Computed values

CsCl-type CoFe by DFT (r2SCAN) → cell volume per atom 11.4 Å^3/atom [measured: volume 11.66 Å³/atom (diffraction)]
SnLaBa2Te2 (P-3m1) by DFT (r2SCAN) → net magnetization 0.00 μ_B/atom
HoOCl (P4/nmm) by r2SCAN+rVV10 → crystal density 7.38 g/cm^3
GeO2 (P21/c) by hybrid DFT (HSE06) → computed bandgap energy 3.95 eV [measured: GeO2 (rutile, P42/mnm): band gap 4.68 eV (10 K, optical absorption)]
Al2Sr2O5 (Ima2) by DFT (r2SCAN) → E_f -3.21 eV per atom
Cu2Ni6Co2H5 (P-3m1) by DFT (r2SCAN) → energy above the convex hull of competing phases 47 meV/atom, DOS at the Fermi level 0.51 per eV per atom
InAlSe2S (P3m1) by r2SCAN+rVV10 → computed bandgap energy 1.19 eV
CoGe7 (R-3m) by DFT (r2SCAN) → crystal density 6.04 g/cm^3, energy above the convex hull of competing phases 71 meV/atom, cohesive energy per atom 3.94 eV per atom, DOS at the Fermi level 0.25 per eV per atom
AlZn3Sb3 (Pmn2_1) by r2SCAN+rVV10 → net magnetization 0.00 μ_B/atom
Mg5Si (P4/nmm) by DFT (r2SCAN) → cell volume per atom 22.0 Å^3/atom
GaFe5Zn5GeS16 (P1) by DFT (r2SCAN) (remark: the magnetic order is undecided) → net magnetization 0.18 μ_B/atom
Cu2RuSr3 (P6_3/mcm) by DFT (r2SCAN) → E_f 0.06 eV per atom
Ta5CN4 (P-6m2) by DFT (r2SCAN) → crystal density 14.82 g/cm^3, energy above the convex hull of competing phases 88 meV/atom, cohesive energy per atom 7.79 eV per atom, DOS at the Fermi level 0.23 per eV per atom
Nb2La3Ge2 (P4/nmm) by DFT (r2SCAN) → cell volume per atom 26.3 Å^3/atom
CuFeSc2O6 (Amm2) by r2SCAN+U → net magnetization 0.00 μ_B/atom
Sc3CuO5 (P-6m2) by DFT (r2SCAN) → E_f -3.20 eV per atom
CdZnTe2 (P-4m2), light: sun, lifetime: 1, gap: HSE06, bands: semilocal by a photovoltaic cell's simulation (drift-diffusion, with HSE06's gap and AMSET on r2SCAN's bands) → photovoltaic efficiency η in sunlight 19.2 %, Voc (solar illumination) 0.94 V, short-circuit photocurrent normalised to incident solar power 254 mA/W, FF under sunlight 81 %
ordered Cd0.5Zn0.5S(2 1 0) surface (Pna2_1) by DFT (r2SCAN) → surface formation energy 0.46 J m⁻²
Fe5MnB3 (Cmcm) by DFT (r2SCAN) (remark: the magnetic order is undecided) → magnitude of the spin polarisation of the Fermi-level density of states 30 %, lowest energy among non-FM spin configurations, referenced to FM 3 meV per magnetic atom
CrY (Pm-3m) by DFT (r2SCAN) → cell volume per atom 24.3 Å^3/atom
TaON (Pca2_1) by hybrid DFT (HSE06) → net magnetization 0.00 μ_B/atom
AlCdGeAs3 (I-4) by r2SCAN+rVV10 → net magnetization 0.00 μ_B/atom
Ca3C3Se (P-6m2) by DFT (r2SCAN) → computed bandgap energy 1.45 eV
Mo3BN5 (P-3) by DFT (r2SCAN) → net magnetization 0.01 μ_B/atom